Compound  Space group  observed  Theory  Remark  Result
CdV2O10P2  #43  -  r2SCAN+U  the magnetic order is undecided  maximum atomic magnetic moment μ_max 0.74 μB; μ_0M_s 0.14 T; energy of the lowest non-ferromagnetic order relative to the ferromagnetic state 0.0 meV per magnetic atom
BiCrO3 (bismuth chromite)  #161  -  r2SCAN+U  -  maximal altermagnetic spin-splitting energy 0.26 eV; average altermagnetic spin splitting 0.046 eV; energy of the lowest non-altermagnetic order relative to the lowest altermagnetic order 3.9 meV per magnetic atom
SnRuMn3Sb3  #15  -  DFT-r2SCAN  -  average volume per atom 20.4 Å^3/atom
CsCdBr3 (cesium cadmium bromide)  #221  CsCdBr3 (P63/mmc): formation enthalpy -743 kJ/mol (powder, 298.1 K, solution calorimetry)  DFT-PBE  -  ΔEf -1.25 eV per atom
Ba3Sr2Fe3O12  #123  -  r2SCAN+U  -  ρ 5.83 g/cc; decomposition energy (negative if stable) 31 meV/atom; D(EF) 0.08 per eV per atom
ThP2  #62  -  DFT-r2SCAN  -  ΔEf -1.24 eV per atom
Au5Ca6P7  #189  -  DFT-r2SCAN  -  ΔEf -0.92 eV per atom
Al2FeZr6  #189  -  DFT-PBE  -  ρ 6.01 g/cc; decomposition energy (negative if stable) 4 meV/atom; atomization energy per atom 5.75 eV per atom; D(EF) 1.25 per eV per atom